First-principles data

- InGaS₂ (P6̄m2), -0.75% uniaxial strain along [1-100]: vdW-DF-cx mean electron mass 0.16 electron masses
- TaMoIn₆ (P4/mmm), +0.5% biaxial strain in the (100) plane: PBE lattice constant c 9.438 Å, density 9.503 g/cm³, mean distance to the nearest neighbour 2.990 Å, shortest distance from Ta to its first shell of neighbours 2.990 Å, longest distance from Ta to its first shell of neighbours 3.204 Å, strain normal to the (100) plane -0.480 %
- TlInS2-II (R-3m), +6.75% shear strain between [0001] and [11-20]: LDA calculated band gap 0.1 eV [experiment: unstrained TlInS2 (layered, C2/c): band gap 2.28 eV (fundamental absorption edge)]
- HgZn₂Sn₃P₆ (P4̄m2), -3% biaxial strain in the (001) plane: PET-OMat-S (machine-learned potential) volume 23 Å³ per atom
- TiNbCo₄ (R3̄m), +2.25% shear strain between [1-100] and [0001]: r²SCAN density of states within about 0.4 eV of the Fermi level 1.328 states/eV per atom, energy relative to the unstrained cell 2.131 meV/atom, shear stress 2.475 GPa
- SnWO5 (Pm): WC calculated smallest direct gap 0.904 eV
- ReSSe (P3m1): r²SCAN density of states within about 0.4 eV of the Fermi level 0.674 states/eV per atom
- zinc-blende AlAs (F-43m), +0.75% uniaxial strain along [111]: GW (G0W0 from PBE) calculated smallest direct gap 2.884 eV [experiment: unstrained AlAs (zincblende, F-43m): smallest direct gap 3.14 eV (300 K, transmission)]
- beta-trigermanium tetranitride, started as P63/m: PBEsol energy of formation -0.1 eV per atom [experiment: Ge3N4 (phase not stated): formation enthalpy -15.7 kcal/mol (298 K)]
- CdHgS₂ (P3m1): PBE bulk modulus 52 GPa
- B1 carborundum: rVV10 density 3.933 g/cm³, mean distance to the nearest neighbour 2.038 Å, lattice constant a 4.076 Å, shortest distance from Si to another atom 2.038 Å [experiment: SiC (hexagonal, P63mc): density 3.2 g/cm³ (300 K)]
- MgSiO3 (R3c), -2.4% uniaxial strain along [1-100]: revPBE volume 9 Å³ per atom [experiment: unstrained MgSiO3 (Pbca): volume 10.41 Å³/atom (diffraction)]